Task: estimate the DFT-PBEsol result for Zr2NbCN2 in I4mm.
Answer: volume 11.6 Å³/atom

In experiments on unstrained GaN (P63mc), the volume is 11.52 Å³/atom (diffraction).
Q: What does PET-OMAD-S (machine-learned potential) give for wurtzite GaN (uniaxially strained by -1% along [0001])?
A: The volume is 11.3 Å³/atom.

Task: estimate the GFN1-xTB (tight binding) result for CuAu-type GaInP2 (under biaxial strain of +3% in the (001) plane).
Answer: volume 24.7 Å³/atom

Task: estimate the DFT-PBE result for NbHfGe2 in P4/mmm, no. 123.
Answer: volume 19.2 Å³/atom

Experimentally, TiB2 (P6/mmm) has a volume of 8.59 Å³/atom (diffraction).
Q: What does DFT-PBEsol give for AlB2-type TiB2 in P6/mmm, no. 191?
A: The volume is 8.4 Å³/atom.

Task: estimate the PET-OMAD-S+D3(BJ) (machine-learned potential) result for GaSrGeH in P3m1, no. 156 (under biaxial strain of +1.5% in the (0001) plane).
Answer: volume 17.9 Å³/atom

Experiment gives InP (F-43m) a volume of 25.41 Å³/atom (diffraction).
Q: What does PET-OMAD-S+D3(BJ) (machine-learned potential) give for cubic InP in F-43m, no. 216?
A: The volume is 24.7 Å³/atom.

Q: What does DFT-PBEsol give for beta-LiAl in Fd-3m?
A: The volume is 15.8 Å³/atom.

Q: What does DFT-PBE give for GaScN2 in P3m1, no. 156 (under biaxial strain of -1.5% in the (0001) plane)?
A: The volume is 13.0 Å³/atom.

In the lab, Li (P63/mmc) shows a volume of 21.34 Å³/atom (78 K, diffraction).
Q: What does PET-OMAD-S (machine-learned potential) give for hcp Li in P6_3/mmc, no. 194?
A: The volume is 20.3 Å³/atom.

Experimentally, BN (F-43m) has a volume of 5.91 Å³/atom (diffraction).
Task: estimate the PET-OMAD-S (machine-learned potential) result for BN in P-6m2, no. 187.
Answer: volume 5.8 Å³/atom

Q: What does DFT-PBEsol give for TiW7 in P-4m2, no. 115?
A: The volume is 15.9 Å³/atom.

Measurements on unstrained GaP (F-43m) find a volume of 20.24 Å³/atom (diffraction).
Q: What does PBE+rVV10L give for zinc-blende GaP in F-43m, no. 216 (under biaxial strain of -0.75% in the (001) plane)?
A: The volume is 20.4 Å³/atom.

When Sn (Fd-3m) at ambient pressure is measured, the volume is 34.19 Å³/atom (diffraction).
Task: estimate the PET-OMAD-S (machine-learned potential) result for gray tin (Sn) (at a pressure of 2 GPa).
Answer: volume 33.2 Å³/atom

Q: What does PW91 give for Mo3W in P4/mmm, no. 123?
A: The volume is 15.9 Å³/atom.

When TaNi2 (I4/mmm) is measured, the volume is 13.23 Å³/atom (diffraction).
Q: What does PET-MAD-S 1.6 (machine-learned potential) give for TaNi2 in I4/mmm?
A: The volume is 12.9 Å³/atom.

Experimentally, Li3Sb (Fm-3m) has a volume of 17.75 Å³/atom (diffraction).
Q: What does SCAN give for cubic Li3Sb?
A: The volume is 17.5 Å³/atom.

Task: estimate the DFT-PBE result for Nb2TaCN2 in P3m1.
Answer: volume 11.1 Å³/atom

In the lab, ZnTe (P63mc) shows a volume of 27.59 Å³/atom (diffraction).
Q: What does DFT-PBEsol give for wurtzite ZnTe in P6_3mc, no. 186?
A: The volume is 28.0 Å³/atom.

Task: estimate the DFT-PBEsol result for CdBa3F8 in Pm-3m, no. 221.
Answer: volume 17.5 Å³/atom

Task: estimate the SevenNet-l3i5 (machine-learned potential) result for Al6WZr in P4/mmm, no. 123.
Answer: volume 16.2 Å³/atom

Q: What does DFT (LDA) give for AlIn2P2As in I-4m2, no. 119?
A: The volume is 23.8 Å³/atom.

Task: estimate the EAM (force field) result for AgMo3 in Pm-3m, no. 221.
Answer: volume 17.5 Å³/atom

Task: estimate the PET-MAD-S 1.6 (machine-learned potential) result for VNb2CN2 in I4/mmm.
Answer: volume 10.5 Å³/atom